Simulation summary

* Sc2ZnO4 (R3m, no. 160): DFT-PBEsol min. optical phonon freq. at Γ (imag. as negative) 91.86 cm⁻¹, average electronic part of the relative permittivity 4.550, directionally averaged long-wavelength refractive index 2.133, ne − no -0.047
* Al2Si (P-3m1, no. 164): BEEF-vdW calculated bandgap 0.00 eV
* Ca2Br3F (Pn-3m, no. 224): DFT-PBEsol directionally averaged hole effective mass (harmonic mean) 0.664 mₑ, maximum zone-centre phonon frequency ω_max of the modelled cell 243.3 cm⁻¹
* FrYSe2 (R-3m, no. 166): DFT-PBEsol electron band mass 0.44 mₑ
* LaAuO3 (R-3c, no. 167): DFT-PBEsol cell volume per atom 13.6 Å³ per atom [experimental value: LaAuO3 (Pbcm): volume = 15.02 Å³/atom (diffraction)]
* Ca3ZnO4 (Cmmm, no. 65): DFT-r2SCAN electron band mass 0.36 mₑ
* BaAl2H2 (P-3m1, no. 164): HSEsol (remark: without LO-TO splitting) ω_max(Γ) 1452 cm⁻¹
* YScAl2N4 (P4/mmm, no. 123): DFT-PBEsol min. optical phonon freq. at Γ (imag. as negative) -228.5 cm⁻¹
* Ag3NiCu2Sn2 (Amm2, no. 38): SevenNet-0 (machine-learned potential) min. optical phonon freq. at Γ (imag. as negative) 14.17 cm⁻¹
* Li2InGaTe4 (I-4): SCAN+rVV10 calculated minimum vertical band gap 1.953 eV
* In2PbICl5 (P1, no. 1): DFT (LDA) (remark: doubtful: it includes the strain energy of another functional's geometry) enthalpy of formation -1.12 eV/atom
* VPt2 (Cmcm): DFT (LDA) density of electronic states g(E) within roughly 0.2 eV on either side of the Fermi level 0.934 states/eV per atom
* LiNi4Sb (F-43m): DFT-HSE06 density of electronic states g(E) within roughly 0.2 eV on either side of the Fermi level 0.481 states/eV per atom
* vanadium tetraphosphide (VP4) (C2/m, no. 12): PET-OMat-S (machine-learned potential) min. optical phonon freq. at Γ (imag. as negative) 168.8 cm⁻¹
* CsAgF2 (R-3m, no. 166): DFT-PBEsol (remark: without LO-TO splitting) ω_max(Γ) 484 cm⁻¹
* dicopper trioxide (Cu2O3) (Fdd2, no. 43): DFT-r2SCAN calculated bandgap 0.32 eV
* phosphorus (P) (P2/m, no. 10), +1% uniaxial strain along [010], other dimensions held: HSE06+D3(BJ) (remark: without LO-TO splitting) ω_max(Γ) 492 cm⁻¹ [experimental value: unstrained P (orthorhombic A17 black phosphorus, Cmce): highest zone-centre phonon = 467 cm⁻¹ (Raman)]
* Zn2WO4 (C2/c, no. 15): DFT (LDA) enthalpy of formation -1.85 eV/atom
* A15 Ti3Ir, +3.6% biaxial strain in the (001) plane: HSE12s density of electronic states g(E) within roughly 0.2 eV on either side of the Fermi level 0.740 states/eV per atom, elastic strain energy -5.492 meV per atom, mean in-plane stress σ∥ (positive = tensile) 1.257 GPa
* MnPd5 (Cmmm, no. 65): optB86b-vdW+SOC net spin moment 0.83 Bohr magnetons per atom
* Cu2CoSiS4 (I-42m, no. 121): DFT-HSE06 (remark: not the ground state) calculated bandgap 1.81 eV
* Al4BiAsSb2 (R3m, no. 160): rev-vdW-DF2 enthalpy of formation -0.16 eV/atom
* Y6Hg2AlIn3 (I4mm, no. 107): DFT-PBEsol calculated bandgap 0.00 eV
* VZr3Ti2N6 (P-3m1): HSE12 density of electronic states g(E) within roughly 0.4 eV on either side of the Fermi level 0.331 states/eV per atom
* Zr3Ge3Ta2C2 (Fmmm): DFT-r2SCAN density 8.744 g/cm³, average nearest-neighbour interatomic distance 2.304 Å, lattice parameter along the a axis 7.880 Å, length of lattice vector b 8.907 Å, unit-cell parameter c 9.497 Å, mean interatomic distance between zirconium and its 2 nearest neighbouring atoms 2.244 Å
* PbBi2O4 (R-3m, no. 166): r²SCAN+rVV10 directionally averaged hole effective mass (harmonic mean) 1.620 mₑ
* Hf3ZrCN3 (Pm-3m, no. 221), +1.6% biaxial strain in the (110) plane, other dimensions held: DFT-HSE06 density of electronic states g(E) within roughly 0.2 eV on either side of the Fermi level 0.223 states/eV per atom, elastic strain energy 12.30 meV per atom, mean in-plane stress σ∥ (positive = tensile) 10.04 GPa
* CaInCl3 (Cmcm, no. 63): SevenNet-l3i5 (machine-learned potential) cell volume per atom 29.6 Å³ per atom
* La2Fe2MnRhSi4 (C222, no. 21): PET-OMat-S (machine-learned potential) enthalpy of formation -0.70 eV/atom
* In2SnS (I-42d, no. 122), +1.5% uniaxial strain along [110]: DFT-r2SCAN (remark: without LO-TO splitting) ω_max(Γ) 223 cm⁻¹
* ZrMn2O6 (P-31m, no. 162): DFT-PBEsol (remark: not the ground state) directionally averaged hole effective mass (harmonic mean) 1.507 mₑ, largest local magnetic moment (spin contribution) 2.490 Bohr magnetons
* FrFeF6 (R-3, no. 148), on the lattice of FrOsF6: r²SCAN+rVV10 net spin moment 0.38 Bohr magnetons per atom